Compound	Symmetry	System	experiment	Functional	Remark	Result
Mg2Al2Se5	P-3m1, trigonal	-	-	PET-MAD-S 1.6+D3(BJ) (machine-learned potential)	-	direction-averaged lattice contribution to the thermal conductivity at 300 K 6.443 W m⁻¹ K⁻¹; lattice contribution to the thermal conductivity normal to the c axis at 300 K 8.909 W m⁻¹ K⁻¹; κph ∥ c at 300 K 1.510 W m⁻¹ K⁻¹; orientation-averaged phonon thermal conductivity at 300 K for isotopically pure material 6.702 W m⁻¹ K⁻¹
SnSi3	P-4m2, tetragonal	-	-	PET-MAD-S 1.6 (machine-learned potential)	-	direction-averaged lattice contribution to the thermal conductivity at 300 K 59.34 W m⁻¹ K⁻¹; lattice contribution to the thermal conductivity normal to the c axis at 300 K 64.59 W m⁻¹ K⁻¹; κph ∥ c at 300 K 48.85 W m⁻¹ K⁻¹; orientation-averaged phonon thermal conductivity at 300 K for isotopically pure material 65.88 W m⁻¹ K⁻¹
HfO2	P42/nmc, tetragonal	-	HfO2 (phase not stated): thermal conductivity 1.1 W/(m K) (298 K), thermal conductivity 1.7 W/(m K), thermal conductivity 1.67 W/(m K) (311 K)	r2SCAN meta-GGA	-	direction-averaged lattice contribution to the thermal conductivity at 300 K 4.140 W m⁻¹ K⁻¹; lattice contribution to the thermal conductivity normal to the c axis at 300 K 4.374 W m⁻¹ K⁻¹; κph ∥ c at 300 K 3.672 W m⁻¹ K⁻¹; orientation-averaged phonon thermal conductivity at 300 K for isotopically pure material 4.144 W m⁻¹ K⁻¹
In3Ga5Sb8	I-4m2, tetragonal	-	-	PET-OMat-S (machine-learned potential)	-	direction-averaged lattice contribution to the thermal conductivity at 300 K 8.767 W m⁻¹ K⁻¹; lattice contribution to the thermal conductivity normal to the c axis at 300 K 8.732 W m⁻¹ K⁻¹; κph ∥ c at 300 K 8.837 W m⁻¹ K⁻¹; orientation-averaged phonon thermal conductivity at 300 K for isotopically pure material 8.833 W m⁻¹ K⁻¹
MgZnTe2	P-4m2, tetragonal	4/4 superlattice	-	r2SCAN meta-GGA	-	direction-averaged lattice contribution to the thermal conductivity at 300 K 9.837 W m⁻¹ K⁻¹; lattice contribution to the thermal conductivity normal to the c axis at 300 K 10.76 W m⁻¹ K⁻¹; κph ∥ c at 300 K 7.985 W m⁻¹ K⁻¹; orientation-averaged phonon thermal conductivity at 300 K for isotopically pure material 10.21 W m⁻¹ K⁻¹
zircon-type YVO4	-	uniaxial strain ε = +0.5% along [001]	YVO4 (I41/amd): thermal conductivity 9.5 W/(m K) (single crystal, along c, undoped, approximate literature average); unstrained YVO4 (I41/amd): thermal conductivity 8.9 W/(m K) (in the basal plane, 295 K, quasi-one-dimensional flash method)	PET-OMAD-S (machine-learned potential)	-	direction-averaged lattice contribution to the thermal conductivity at 300 K 7.147 W m⁻¹ K⁻¹; lattice contribution to the thermal conductivity normal to the c axis at 300 K 5.872 W m⁻¹ K⁻¹; κph ∥ c at 300 K 9.696 W m⁻¹ K⁻¹; orientation-averaged phonon thermal conductivity at 300 K for isotopically pure material 7.157 W m⁻¹ K⁻¹
BaY2O4	Fd-3m, cubic	(110) plane strained biaxially by +2.25%	unstrained BaY2O4 (orthorhombic, Pnma): thermal conductivity 3.1 W/(m K) (298 K)	PET-OMAD-S (machine-learned potential)	-	direction-averaged lattice contribution to the thermal conductivity at 300 K 6.463 W m⁻¹ K⁻¹; orientation-averaged phonon thermal conductivity at 300 K for isotopically pure material 6.474 W m⁻¹ K⁻¹
ScAlN2	Pmc21, orthorhombic	-	-	PET-MAD-S 1.6 (machine-learned potential)	doubtful: it relaxed to a cell whose proportions differ from the given one's by over 8%	direction-averaged lattice contribution to the thermal conductivity at 300 K 47.95 W m⁻¹ K⁻¹; orientation-averaged phonon thermal conductivity at 300 K for isotopically pure material 47.97 W m⁻¹ K⁻¹